DFT results

HSE12s gives cubic antiperovskite Ca<sub>3</sub>GeO (space group Pm-3m, No. 221) a calculated widest gap in the density of states around E<sub>F</sub> of 0.478 eV and a calculated HOMO-LUMO energy gap ΔE<sub>HL</sub> of 0.478 eV. As measured, Ca3GeO (Imma) has a band gap of 0.8 eV (powder, diffuse reflectance).
hybrid DFT (HSE06) gives the (110) ScAgZn<sub>2</sub> surface (space group Fm-3m, No. 225) (18.0 Å thick film) (remark: doubtful: it includes the strain energy of another functional's geometry) a surface energy γ of 1.19 J/m².